At the HSE06 level, Zn2PN3 (Cmc21) shows a theoretical minimum direct band gap of 4.97 eV, a calculated density of 5.38 g cm⁻³ and an energy above the lowest-energy combination of other phases of -177 meV/atom. According to r2SCAN, Fe3GaSi2 (P4/mmm) has a formation energy of -0.14 eV per atom. According to r2SCAN, the (12-38) face of Mn3Co4Ge (R-3m) has a surface energy γ of 2.41 J/m2. At the r2SCAN level, AgMg2AlTe4 (I-42m) shows a theoretical minimum direct band gap of 2.31 eV. According to HSE06, lithium metaantimonate (Pnna) (remark: without LO-TO splitting) has a top zone-centre optical mode of 802 cm⁻¹. According to r2SCANh, PbZrO4 (I41/a) has a magnetic moment per atom of 0.00 Bohr magnetons per atom. At the r2SCAN level, La2Cu2Al (C2/c) shows an atomic volume of 22.6 A^3/atom. According to Boltzmann equation in r2SCAN, CdGeAsP (I212121) has a wave-like tunneling fraction of the lattice thermal conductivity at 300 K from the Boltzmann transport equation with r2SCAN of 0.75 %, a κ_ph anisotropy ratio (max/min, 300 K, r2SCAN-BTE) of 1.10, a lattice contribution to the thermal conductivity along the least conducting axis at 300 K, calculated by solving the BTE with the r²SCAN functional of 7.91 W/m·K, an average phonon linewidth-to-frequency ratio at 300 K from the Boltzmann transport equation with r2SCAN of 1.04 % and an isotropic average of the lattice thermal conductivity tensor at 300 K (Boltzmann transport, r2SCAN meta-GGA) of 8.31 W/m·K. According to r2SCAN, Ba4AlSi3 (Pmm2) (remark: the magnetic order is undecided) has a site magnetic moment (max.) of 0.10 μB, a J_s of 0.03 T and an absolute value of the spin polarization at E_F of 34 %. At the r2SCAN with the gap of HSE06, with independent particles level, wolframite-type ScTaO4 (P2/c) shows a largest principal static electronic refractive index n(0) of 2.12 and an effective single-oscillator energy of 9.3 eV. According to r2SCAN+U with independent particles and HSE06's gap, at long wavelengths, Ni2InSbO6 (R3) (gap: HSE06, wavelength: 589, thickness: 500) has a zero-frequency IPA refractive index n(0) of 2.034 and an IPA birefringence Δn(0) in the static limit of 0.026. At the PET-MAD, by classical dynamics level, La2Al2Si3 (C2/m) (temperature: 1200) shows a mean α_L (300–1200 K) from uMLIP molecular dynamics of 12.6 10⁻⁶/K. At the r2SCAN+rVV10 level, the (103) face of ZrSnS3 (Pnma) shows a surface energy γ of 0.29 J/m2. According to HSE06, BaTiOF4 (Pbcm) has a theoretical band gap of 5.19 eV. According to phonons at Γ and the response to a field (r2SCAN), Bi(N3)3 (P-1) has a static dielectric constant used in AMSET of 14.2 and an effective polar optical phonon energy of 27 meV. According to vdW-DF-cx, silicon ditelluride (P-3m1) has a calculated density of 5.85 g cm⁻³, an energy above the lowest-energy combination of other phases of 44 meV/atom and a DOS at E_F of 0.55 per eV per atom. In experiments on SiTe2 (phase not stated), the density is 4.39 g/cm³. At the r2SCAN level, the (010) face of MnFe2Ge3 (Cmmm) shows a surface energy γ of 1.33 J/m2. According to r2SCAN, the (100) face of orthorhombic distrontium silicide has a surface energy γ of 0.63 J/m2. At the HSE06+D3 level, AgBe2AlTe4 (I-42m) shows a magnetic moment per atom of 0.00 Bohr magnetons per atom. At the r2SCAN level, the (111) face of Gd3YO6 (Ia-3) shows an ionization potential (IP) of 5.43 eV. According to r2SCAN, Dy2Ni2Cd3 (Cmmm) (remark: 4f moments left out) has a magnetic moment per atom of 0.00 Bohr magnetons per atom. According to DD-r2SCANH with spin-orbit coupling, trizirconium tetranitride (Pnma) has a theoretical band gap of 2.03 eV. Experiment gives it a band gap of 1.8 eV (optical absorption). According to Boltzmann equation in r2SCAN+rVV10, Mg2HgS3 (Cmc21) (temperature: 300) has an isotropic average of the lattice thermal conductivity tensor at 300 K (Boltzmann transport, r2SCAN meta-GGA) of 2.25 W/m·K, a lattice contribution to the thermal conductivity along the least conducting axis at 300 K, calculated by solving the BTE with the r²SCAN functional of 1.88 W/m·K, a κ_ph anisotropy ratio (max/min, 300 K, r2SCAN-BTE) of 1.53, an average phonon linewidth-to-frequency ratio at 300 K from the Boltzmann transport equation with r2SCAN of 2.62 % and a wave-like tunneling fraction of the lattice thermal conductivity at 300 K from the Boltzmann transport equation with r2SCAN of 7.94 %. According to r2SCAN+rVV10, the (13-3) face of AgZnInTe3 (Cc) has a surface energy γ of 0.40 J/m2. At the r2SCAN level, Y12Cu5In (Immm) shows a theoretical band gap of 0.00 eV. At the Boltzmann equation in r2SCAN level, Sr3Cr2S6 (R-3c) (remark: without scattering by spins) shows a lattice thermal conductivity anisotropy κ_max/κ_min at 300 K (r2SCAN) of 1.62, a κ_lat along the lowest-conductivity axis (T = 300 K, r²SCAN) of 1.82 W/m·K and an isotropic average of the lattice thermal conductivity tensor at 300 K (Boltzmann transport, r2SCAN meta-GGA) of 2.20 W/m·K. At the r2SCAN level, Fe11Co5 (P4/mmm) shows a calculated density of 8.25 g cm⁻³, an energy above the lowest-energy combination of other phases of 4 meV/atom, a cohesive energy of 4.84 eV per atom and a DOS at E_F of 0.39 per eV per atom. According to Boltzmann equation in r2SCAN, Li2CdCl4 (Imma) has an average phonon linewidth-to-frequency ratio at 300 K from the Boltzmann transport equation with r2SCAN of 10.03 %. According to r2SCAN+rVV10, HfH2S (P-3m1) has a theoretical band gap of 1.18 eV. According to a photodiode's simulation (drift-diffusion, with HSE06's gap and AMSET on r2SCAN's bands), irarsite (IrAsS) (P213) (remark: for evenly absorbed light, since the calculation absorbs none) has a photodiode 3 dB bandwidth of 8.67 GHz and a photocurrent density at saturation of 2641.2 A/cm². According to r2SCAN+rVV10, In6S7 (P21/m) has a magnetic moment per atom of 0.00 Bohr magnetons per atom. According to r2SCAN, from the Fermi surface, Ca3Hg (Pnma) has a mean plasma frequency of 2.11 eV.